DFT results

- CdZnSSe [P-4m2, tetragonal]: r2SCAN meta-GGA low-frequency dielectric constant 9.5
- K3In2GaO6 [C2/m]: HSE06+BSE n at 589 nm including e–h interaction 2.011
- BeO [F-43m], +2% biaxial strain in the (110) plane: DD-RSH-CAM theoretical direct gap E<sub>g</sub>,dir 11.12 eV [experiment: unstrained BeO (P63mc): band gap 10.6 eV]
- Ba<sub>3</sub>Lu<sub>4</sub>O<sub>9</sub> [R3, rhombohedral], (10-10) biaxial strain, ε = +2.4%: r2SCAN meta-GGA lowest zone-center optical phonon frequency (negative if imaginary) 29.75 1/cm, average high-frequency dielectric constant 3.974, long-wavelength index of refraction (isotropic average) 1.993
- D022 VNi<sub>3</sub>: DFT (PBEsol) average DOS within approximately ±0.2 eV of the Fermi level 0.662 states/eV per atom, Fermi velocity averaged over the Fermi surface 2.736 10⁵ m/s, orientationally averaged unscreened plasma frequency 3.850 eV, in-plane Drude plasma frequency 3.858 eV, ω<sub>p</sub> ∥ c 3.834 eV, ρ × λ (directional average) 11.84 10⁻¹⁶ Ω m²
- CsNaSeF₆ [P312, No. 149], (0001) in-plane biaxial strain of +1%: DFT (PBEsol) low-frequency dielectric constant 8.4
- Zr<sub>2</sub>Se [P6<sub>3</sub>/mmc, hexagonal]: revTPSS average volume per atom 21.5 Å^3/atom [experiment: Zr2Se (Pnnm): volume 19.91 Å³/atom (diffraction)]
- Pb<sub>4</sub>GeSe<sub>2</sub>Te<sub>3</sub> [R3m, rhombohedral]: DFT (PBEsol) B<sub>0</sub> 50 GPa
- LiCuSe [P-6m2, hexagonal]: DFT (PBEsol) theoretical band gap 0.00 eV
- Li<sub>2</sub>HgSnSeTe<sub>3</sub> [Cm, monoclinic], under uniaxial strain of +0.8% in the [010] direction: HSE06 hybrid DFT average volume per atom 31.1 Å^3/atom
- Ba<sub>2</sub>Cu<sub>3</sub> [R-3m, rhombohedral]: DFT-LDA average volume per atom 25.8 Å^3/atom
- BeAg2TiS4 [I-42m], -2% uniaxial strain along [100]: HSE06 hybrid DFT average volume per atom 20.2 Å^3/atom